DFT results

At the hybrid DFT (HSE06) level, Bi3ScS6 [P2_1/m] shows a calculated band gap E_g of 1.7 eV.

According to optB86b-vdW, Ta8Ir [R-3] has a calculated band gap E_g of 0.0 eV.

According to hybrid DFT (HSE06), Ag2CdSnSe3S [Cm] has a calculated band gap E_g of 0.8 eV.

At the DD-r2SCANH with spin-orbit coupling level, zinc-blende ZnTe shows a calculated band gap E_g of 2.2 eV. As measured, it has a band gap of 2.25 eV (cubic, 300 K).

According to r2SCAN+rVV10, Dy5SnSe4 [I4/m] (remark: 4f levels left out) has a calculated band gap E_g of 0.0 eV.

At the hybrid DFT (HSE06) level, CuGaCr4Te8 [F-43m] shows a calculated band gap E_g of 0.0 eV.

According to DD-RSH-CAM, ordered Sc0.125Al0.875N [Cm] has a calculated band gap E_g of 6.1 eV.

According to G0W0 with spin-orbit coupling, ordered Mg0.2Cd0.8Se [I-4] has a calculated band gap E_g of 2.1 eV.

At the hybrid DFT (HSE06) level, NaInP2Se6 [P-31c] shows a calculated band gap E_g of 2.0 eV.

According to hybrid DFT (HSE06), Cu2CdSiTe2S2 [Fmm2] has a calculated band gap E_g of 1.2 eV.

At the DD-r2SCANH with spin-orbit coupling level, K2MgGeTe4 [I-42m] shows a calculated band gap E_g of 1.6 eV.

According to hybrid DFT (HSE06), Cs2AgTaS4 [Fddd] has a calculated band gap E_g of 3.5 eV.

At the evGW0 level, Cd5OS4 [I-4m2] shows a calculated band gap E_g of 2.1 eV.

According to hybrid DFT (HSE06), Rb3Ag2F6 [C2/c] has a calculated band gap E_g of 2.5 eV.

At the hybrid DFT (HSE06) level, RbLi2P [Pmmn] shows a calculated band gap E_g of 1.6 eV.

At the DFT (r2SCAN) level, sigma-phase Nb2Pt shows a calculated band gap E_g of 0.0 eV. In experiments on it, the band gap is 0 eV (a metal, no gap).

According to r2SCAN+rVV10, RbNaTa2O6 [Fm-3m] has a calculated band gap E_g of 2.6 eV.

According to DD-r2SCANH with spin-orbit coupling, boron subarsenide (B6As) has a calculated band gap E_g of 3.6 eV. In the lab, B6As (R-3m) shows a band gap of 3.47 eV (0 K, photoluminescence at 8-294 K).

According to r2SCAN+rVV10, Mg2ZrN2 [P-3m1] has a calculated band gap E_g of 0.0 eV.

At the r2SCANh level, Hg2SnSiP4 [I-4] shows a calculated band gap E_g of 1.3 eV.

At the hybrid DFT (HSE06) level, Y3CuGeSe7 [P63] shows a calculated band gap E_g of 2.1 eV.

At the r2SCAN+rVV10 level, Ba3GaO [Pm-3m] shows a calculated band gap E_g of 0.0 eV.

According to hybrid DFT (HSE06), wurtzite-stannite Cu2CdGeS4 [Pmn21] has a calculated band gap E_g of 1.7 eV. Experiment gives it a band gap of 2.0 eV (wurtz-stannite, 300 K, average or recommended value).

At the r2SCAN+rVV10 level, ordered Cd0.2Zn0.8Te [P3m1] shows a calculated band gap E_g of 1.4 eV.